| formula | space group | case | method | calculated minimum direct band gap [eV] | measured |
|---|---|---|---|---|---|
| tetragonal scheelite LuNbO4 | - | at 5 GPa | DFT-r2SCAN | 4.305 | - |
| Bi2SSeTe | R3m | +1% biaxial strain in the (0001) plane | PBE0@PBE | 0.611 | - |
| ordered Mg0.5Zn0.5O | C2/m, no. 12 | -1.2% [100] uniaxial strain | DFT (LDA) | 2.445 | Mg0.5Zn0.5O (alloy, P63mc): band gap 4.5 eV (film) |
| ScTlS2 | P63/mmc, no. 194 | (10-10) in-plane biaxial strain of +2.4% | GW (G₀W₀@PBEsol) | 2.790 | - |